* Cu2Sb-type MnAlGe [P4/nmm], (100) surface, 9.6 Å film: GGA-PBE density of states within about 0.2 eV of the Fermi level 0.546 states/eV per atom, spin polarisation near the Fermi level -13.31 %, largest spin moment on one atom 2.537 μB
* SrPb₂Ti₃O₉ [P4mm, No. 99]: MACE-MPA-0 (machine-learned potential) bulk modulus 63 GPa
* (112̄0)-oriented Pb₃S₂Se surface [P3̄m1, No. 164], 8.4 Å film: HSE calculated band gap 1.84 eV
* Cd₃GeS₄ [R3m, No. 160]: GGA-PBE energy of formation -0.59 eV/atom
* (100)-oriented CoNiB₂ surface [C2/m, No. 12], 10.8 Å film: GGA-PBE density of states within about 0.2 eV of the Fermi level 0.563 states/eV per atom
* (112̄0)-oriented Ba₂HF₃ surface [R3m, No. 160], 6.6 Å film: GGA-PBEsol distance between the film's outermost nuclei 4.523 Å, shortest distance between two atoms 2.561 Å
* Mg₃B₂O₆ [Pnnm, No. 58], substitutional copper on the magnesium site (CuMg) (site 2 of 2), 1 in 12: vdW-DF (remark: doubtful: it includes the strain energy of another functional's geometry) substitution energy 5.31 eV
* V2ZnAl [P4/mmm]: GGA-PBEsol density of states within about 0.2 eV of the Fermi level 0.725 states/eV per atom
* IrCuAl4 [I422], (100) surface, 12.1 Å film: DFT-LDA work function 4.43 eV
* gallium phosphide (GaP) [P3m1, No. 156], substitutional ruthenium on the gallium site (RuGa), 1 in 18: GGA-PBE lattice constant a 3.878 Å, lattice constant c 6.375 Å, mean distance from the doped site to its 4 nearest neighbours 2.278 Å, change in volume per atom -0.471 %
* Hf₆Co₃NiSi₆ [Cm, No. 8]: r²SCAN mean distance from Co to its 4 nearest neighbours 2.301 Å, mean distance from Ni to its 4 nearest neighbours 2.320 Å
* ordered Ga₀.₂Al₀.₈As [Cm, No. 8], neutral native aluminum interstitial (Alᵢ), 30-atom cell: GGA-PBEsol (remark: doubtful) net spin moment of the cell 0.162 μB, largest spin moment on one atom 0.008 μB
* Li₂ZrRh₄Bi [R3̄m, No. 166], neutral lithium on the zirconium site (LiZr), 32-atom cell: GGA-PBEsol density of states within about 0.4 eV of the Fermi level 0.408 states/eV per atom
* (100)-oriented WTi₅C₆ surface [C2/m, No. 12], 19.2 Å film: DFT-LDA work function 4.38 eV
* RuNiSi₄ [P4/mmm, No. 123]: r²SCAN density of states within about 0.2 eV of the Fermi level 0.360 states/eV per atom
* (010)-oriented Hf₂TiC₃ surface [Immm, No. 71], 6.8 Å film: r²SCAN (remark: doubtful: it includes the strain energy of another functional's geometry) surface energy 1.82 J/m2
* Li₂FCl [P3m1, No. 156]: GGA-PBE energy of formation -2.32 eV/atom
* (0001)-oriented hcp silver surface [P6₃/mmc, No. 194], 4.8 Å film: EAM (force field) surface energy 0.61 J/m2; vs experiment: Ag (Fm-3m): mean surface energy = 1.14 J/m² (crystal-vapour)
* (112̄0)-oriented SnSi₄C₃Ge₂ surface [R3m, No. 160], 3.5 Å film: WC electron affinity 4.04 eV
* CSi₃ [P4̄m2, No. 115], neutral silicon on the carbon site (SiC), 32-atom cell: GFN1-xTB (tight binding) density of states within about 0.4 eV of the Fermi level 0.107 states/eV per atom
* ordered GeS₀.₅Se₀.₅ [Pmc2₁, No. 26], two-dimensional crystal, 1 layer: optB86b-vdW electron affinity 3.39 eV
* zinc-blende InSb [F-43m]: DFT-LDA volume 33.2 Å³/atom; vs experiment: volume = 33.85 Å³/atom (diffraction)
* YbH2 [Pnma], (110) surface, 8.9 Å film: HSE (remark: 4f levels left out) calculated band gap 3.94 eV
* RuCu2Al6 [P-3m1], (10-10) surface, 3.5 Å film: r²SCAN (remark: doubtful) density of states within about 0.2 eV of the Fermi level 0.428 states/eV per atom
* (001)-oriented HAlO₂ surface [Pa3̄, No. 205], 7.1 Å film: HSE06@PBE ionization energy 8.18 eV
* SiPb [P63mc], (11-20) surface, 4.4 Å film: GGA-PBE calculated smallest direct gap 0.467 eV
* (001)-oriented AgO₄I surface [I4₁/a, No. 88], 11.7 Å film: GGA-PBEsol surface energy 0.21 J/m2
* HfZr3C4 [Cmmm]: GGA-PBE energy of formation -0.94 eV/atom
* Ti₂HfCN₂ [I4/mmm, No. 139], neutral hafnium on the titanium site (HfTi), 30-atom cell: GGA-PBE density of states within about 0.4 eV of the Fermi level 0.350 states/eV per atom
* (112̄0)-oriented In₃PAs₂ surface [P3m1, No. 156], 8.5 Å film: GGA-PBEsol ionization energy 5.02 eV
* (010)-oriented ScNb₂VB₄ surface [Amm2, No. 38], 6.6 Å film: GGA-PBE work function 3.83 eV
* (110)-oriented rock-salt lithium chloride surface [Fm3̄m, No. 225], 20.0 Å film: GGA-PBE surface energy 0.30 J/m2